First-principles data

At the HSE06+D3(BJ) level, CuInTe2 in Pm shows a computed smallest direct gap of 0.882 eV. When CuInTe2 (I-42d) is measured, the band gap is 1.06 eV. According to r2SCAN meta-GGA, S1 Se3 Sr4 in Cmmm has a computed smallest direct gap of 2.675 eV. At the HSE06@PBE level, Ga1 Hf2 O6 Rb1 in P4/mmm (at 10 GPa) shows a computed smallest direct gap of 3.417 eV. According to r2SCAN meta-GGA, In3 Ru1 in P4₂/mnm (+0.5% uniaxial strain along [100]) has a computed smallest direct gap of 0.772 eV. At the HSE06 hybrid DFT level, Al2 Ca1 O5 Pb1 in Cm shows a computed smallest direct gap of 3.323 eV and a median energy of optical transitions of 8.234 eV. At the optB88-vdW level, C12 O12 Ru4 S4 in I4̄3m (at 1.5 GPa) shows a computed smallest direct gap of 2.604 eV. At the HSE06 hybrid DFT level, Cl4 Cs1 Cu4 I2 Rb1 in Pm shows a computed smallest direct gap of 3.450 eV. At the HSE06+D3 level, C₆H₆N₂O₄Se in Cc (on the lattice of C6H6N2O4S) shows a computed smallest direct gap of 3.824 eV.